Computed values

Q: What does v2-sregTM give for the (010) facet of Hf1 Nb1 Zr3 (space group P-1, triclinic) (7.0 Å film)?
A: The work function φ is 3.85 eV.

Task: estimate the r2SCAN result for the (11-20) facet of Ag2 La2 Si1 Sn1 (space group P3m1, trigonal) (4.6 Å film) (remark: doubtful: it includes the strain energy of another functional's geometry).
Answer: γ_surf 1.04 J m-2

Q: What does r2SCAN give for SmRu2Ge2 (space group I4/mmm)?
A: The volume per atom is 18.4 Å³/atom.
Measurements on it find a volume of 17.76 Å³/atom (diffraction).

Q: What does HSE06 give for the neutral point defect Ga_i in Ga3 Pt1 Zr4 (space group Pmm2, orthorhombic) (32-atom cell)?
A: The DOS near EF (about ±0.4 eV) is 0.474 states/eV per atom.

Q: What does HSE06 give for Ba2 Bi1 I1 (space group R-3m, rhombohedral)?
A: The effective mass of electrons is 0.39 m_e.

Q: What does r2SCAN give for the (10-10) facet of Al6 Mn1 Si2 (space group P-62m, hexagonal) (5.9 Å film)?
A: The work function φ is 4.14 eV.

Task: estimate the mBEEF result for the (11-20) facet of Cd1 S1 Te2 Zn2 (space group P3m1, trigonal) (6.4 Å film).
Answer: conduction band minimum below the vacuum level 3.74 eV

Q: What does OFR2 give for the (001) surface of TaV2Si6 (space group C222) (19.2 Å film)?
A: The work function φ is 4.24 eV.

Q: What does r²SCAN0 give for the neutral point defect V_I (5-fold site) in I4 Li2 Sn1 (space group P-1, triclinic) (35-atom cell) (remark: doubtful)?
A: The calculated largest gap near EF is 1.900 eV.

Task: estimate the r2SCAN result for the (010) surface of RbCo3O6 (space group C2/m) (4.2 Å film).
Answer: largest single-site spin moment (m_max) 1.903 Bohr magnetons

Task: estimate the r2SCAN result for the (11-20) facet of Be1 Cd1 Te3 Zn1 (space group P3m1, trigonal) (8.5 Å film).
Answer: conduction band minimum below the vacuum level 3.22 eV

Task: estimate the r²SCAN+SOC result for Zr3Se2 (space group I4/mmm).
Answer: DOS near EF (about ±0.2 eV) 0.304 states/eV per atom

Task: estimate the vdW-DF2 result for the point defect Ti_Nb (site 2 of 2) in NbS3-I (space group P-1, triclinic) (1 in 8) (remark: doubtful: it includes the strain energy of another functional's geometry).
Answer: substitution energy E_sub -0.74 eV

Q: What does BEEF-vdW give for Mo2 Nb1 S10 Ta2 (space group Cm, monoclinic)?
A: The DOS near EF (about ±0.4 eV) is 0.421 states/eV per atom.

Q: What does r2SCAN give for the neutral point defect Ag_Ni in Ag1 Ni4 Zr1 (space group F-43m, cubic) (24-atom cell, from the pure elements)?
A: The formation energy is 1.27 eV.

Q: What does PBEsol give for Cs1 I6 In2 La1 (space group R3, rhombohedral)?
A: The bulk modulus K is 10 GPa.

Task: estimate the HSE06 result for the (11-20) facet of Cu3 Ni1 Si2 Sr2 (space group P3m1, trigonal) (4.1 Å film) (remark: doubtful: it includes the strain energy of another functional's geometry).
Answer: γ_surf 1.02 J m-2

Q: What does PBEsol give for the point defect Cu_Ni (next to 4 Mn and 8 Ni) in Fe2 Mn2 Ni3 (space group I4mm, tetragonal) (6.67% Cu) (remark: doubtful)?
A: The unit cell dimension a is 2.445 Å, the lattice constant c is 24.60 Å, the doped-site bond distance d_avg, averaged over the 12 nearest neighbours is 2.489 Å and the change in cell volume per atom is 0.873 %.

Q: What does PBEsol give for the point defect P_As (7-fold site) in As2 Sc3 (space group Pnma, orthorhombic) (1 in 16)?
A: The DOS near EF (about ±0.4 eV) is 0.812 states/eV per atom.

Task: estimate the LDA result for the (010) facet of Ba5 Ca1 (space group Amm2, orthorhombic) (8.5 Å film) (remark: doubtful: the cells may differ in a second way, such as a distortion that only some of them made, so their differences needn't come from the stated change).
Answer: DOS near EF (about ±0.2 eV) 0.955 states/eV per atom

Task: estimate the HSE06 result for the point defect Ga_Co in Co1 Mn1 V6 (space group P4/mmm, tetragonal) (1 in 4).
Answer: DOS near EF (about ±0.4 eV) 0.716 states/eV per atom

Task: estimate the r2SCAN result for the point defect Lu_Sc in Co8 Sc1 Zr3 (space group R3m, rhombohedral) (1 in 4).
Answer: DOS near EF (about ±0.4 eV) 1.207 states/eV per atom

Q: What does r2SCAN give for Al1 Ga1 Li2 Se3 Te1 (space group P1, triclinic)?
A: The mh* (harmonic average over directions) is 0.533 m_e and the enthalpy of mixing ΔH_mix from the Pc end members Li2AlGaTe4 and Li2AlGaSe4 is 10.01 meV/atom.

Task: estimate the PBEsol result for the neutral point defect V_O (next to 1 Cr and 2 Sc) in Cr1 Ir1 O8 Sc2 (space group Cmmm, orthorhombic) (24-atom cell).
Answer: DOS near EF (about ±0.4 eV) 0.473 states/eV per atom, spin polarization around the Fermi energy 5.56 %, total spin moment ms of the cell 3.891 Bohr magnetons and largest single-site spin moment (m_max) 1.379 Bohr magnetons

Task: estimate the PBEsol result for the (001) facet of Sb1 Ta1 Ti1 (space group I4/mmm, tetragonal) (7.1 Å film).
Answer: work function φ 3.57 eV

Task: estimate the SevenNet-0 (machine-learned potential) result for Co5 Ta4 (space group I4/mmm, tetragonal).
Answer: lowest zone-center optical phonon frequency (negative if imaginary) 59.87 cm^-1

Task: estimate the optPBE-vdW result for MgCdTaPd9 (space group I4/mmm).
Answer: DOS near EF (about ±0.4 eV) 0.697 states/eV per atom

Task: estimate the HISS result for a (10-10) surface slab of Al1 In1 Pt4 Y2 (about 8 Å thick, with Ni for the outermost Pt).
Answer: calculated energy gap 0.00 eV

Task: estimate the r2SCAN result for the (010) surface of IrGaAl4 (space group I41/amd) (10.5 Å film).
Answer: work function φ 4.55 eV

Task: estimate the HSE06 result for the point defect Cu_Ni (4-fold site) in Ga4 Ir1 Ni3 Y2 (space group C222, orthorhombic) (1 in 9).
Answer: DOS near EF (about ±0.4 eV) 0.461 states/eV per atom

Q: What does DD-RSH-CAM give for the neutral point defect Ti_Mn in Mn1 O4 Ti1 (space group P21/c, monoclinic) (36-atom cell)?
A: The calculated largest gap near EF is 2.400 eV, the calculated ε(lowest unoccupied) − ε(highest occupied) is 2.400 eV, the total spin moment ms of the cell is 3 Bohr magnetons and the largest single-site spin moment (m_max) is 2.909 Bohr magnetons.

Task: estimate the PBEsol result for the (0001) facet of Mn1 Ni1 Se3 (space group R-3, rhombohedral) (10.5 Å film).
Answer: mean nearest-neighbour (NN) spacing 2.415 Å, slab thickness between the outermost nuclei 7.954 Å and shortest interatomic distance 2.394 Å